Simulation summary

We ran DFT (PBEsol) on MgZn3O4 [P3m1] (-2.4% biaxial strain in the (11-20) plane) and found that its softest optical mode frequency at q = 0 (negative if unstable) is 68.91 cm-1.
We ran Stillinger-Weber (force field) on ZnHgCd₃Se₅ [Cm, monoclinic] and found that its K_0 is 56 GPa.
We ran PET-OMat-S (machine-learned potential) on hexagonal diamond silicon (remark: without LO-TO splitting) and found that its top zone-centre optical mode is 506 cm-1. Experiment gives it a highest zone-centre phonon of 516 cm⁻¹ (4-layer polytype, powder, Raman at room temperature).
When Rb₂MnF₆ (rubidium hexafluoromanganate(IV)) [Fm3̄m, cubic] (+1.6% biaxial strain in the (111) plane, other dimensions held) is calculated with AM05, the total magnetic moment per atom is 0.3 μB/atom.
When ReWO₆ [P4/mmm, tetragonal] is calculated with revPBE, the formation enthalpy is -1.9 eV per atom.
When CuAgTi₂ [P4mm, tetragonal] (+1.5% biaxial strain in the (001) plane) is calculated with PET-OMat-S (machine-learned potential), the total energy per atom referenced to zero strain is 2.807 meV atom⁻¹ and the ⟨σ_∥⟩ (tension positive) is 1.954 GPa.
When Al₂GaB₂As₅ [Imm2, orthorhombic] (-2% uniaxial strain along [100]) is calculated with r2SCAN meta-GGA, the atomic volume is 19 A^3/atom.
When Al₁₀W₃NbTi₂ [P4mm, tetragonal] is calculated with PET-OMAD-S (machine-learned potential), the K_0 is 139 GPa.
When K4Ag2AsBi [Amm2] (+3% biaxial strain in the (001) plane) is calculated with DFT-LDA, the computed smallest direct gap is 0.978 eV.
When rutile WO2 [P42/mnm] is calculated with DFT-LDA, the DOS near E_F (about ±0.2 eV) is 0.250 states/eV per atom, the shear modulus (VRH average) is 159.2 GPa, the Young's modulus (Voigt–Reuss–Hill average) is 411.7 GPa, the c11 is 474.5 GPa, the c12 is 371.1 GPa and the c13 is 184.7 GPa.
We ran PET-MAD-S 1.6 (machine-learned potential) on Ti₂WNbO₈ [Imm2, orthorhombic] and found that its softest optical mode frequency at q = 0 (negative if unstable) is 34.49 cm-1.
We ran MACE-MPA-0+D3(BJ) (machine-learned potential) on TaNaSO₂ [P4/mmm, tetragonal] (+2% biaxial strain in the (110) plane, other dimensions held) and found that its total energy per atom referenced to zero strain is 11.29 meV atom⁻¹ and its ⟨σ_∥⟩ (tension positive) is 5.528 GPa.